Formula, Space group, Method, Atomic volume [A^3/atom], experimental value
BaPbB2O6, R-3, DFT-r2SCAN, 13.7, -
PuGaNa2Br6, R3, r2SCAN+U, 32.9, -
USbS4, C2/m, r2SCAN+rVV10, 26.1, -
Pt5PdSc4, C2/m, DFT-r2SCAN, 17.7, -
PuAg3Cl2F6, C2/m, r2SCAN+U, 19.1, -
AuAg5Pd6, C2/m, DFT-r2SCAN, 16.0, -
Hg2K2Te2S, C2/m, r2SCAN+rVV10, 32.8, -
V2Ti4C3As3, C2/c, DFT-r2SCAN, 12.7, -
Ga2Mn3NbC2, P3m1, DFT-r2SCAN, 12.3, -
RhZrB4, Pbam, DFT-r2SCAN, 9.5, -
MnNa2GeF6, R3, r2SCAN+U, 13.6, -
Hf5Ti5Ge6, Amm2, DFT-r2SCAN, 17.3, -
Sn2InCuBa, Imm2, DFT-r2SCAN, 26.7, -
Sn2Ba5Sb6, Pbam, r2SCAN+rVV10, 38.5, -
PdNb2, Fmmm, DFT-r2SCAN, 16.8, -
MgCeSi2, I41/amd, DFT-r2SCAN, 20.9, -
TiMn2Rh3, P4/mmm, DFT-r2SCAN, 14.3, -
Pr5Zr3Ni16As12, P-62m, DFT-r2SCAN, 15.8, -
HfZrPt6, P4/mmm, DFT-r2SCAN, 16.2, -
Al2Ba2As3, C2/m, r2SCAN+rVV10, 27.6, -
Ti4N, Cmmm, DFT-r2SCAN, 14.6, -
ZnPtIrTi, I-4m2, DFT-r2SCAN, 14.4, -
AlBa2Ge2, C2/m, DFT-r2SCAN, 31.1, -
AlNiFeZr, F-43m, DFT-r2SCAN, 14.2, -
ZnYAsO, P4/nmm, DFT-r2SCAN, 17.2, -
Pt2Rh, Immm, DFT-r2SCAN, 14.9, -
RhNiB, C2/m, DFT-r2SCAN, 9.9, -
Ni9FeNb2, P4/mmm, DFT-r2SCAN, 11.7, -
CsAg2LaBr6, C2/m, r2SCAN+rVV10, 36.9, -
MnSe2O5, Pbcn, r2SCAN+U, 14.4, volume = 14.21 Å³/atom (diffraction)
ZrHf2Ce3P6, C2/m, DFT-r2SCAN, 21.3, -
Ag6CaSr, Pmm2, DFT-r2SCAN, 22.7, -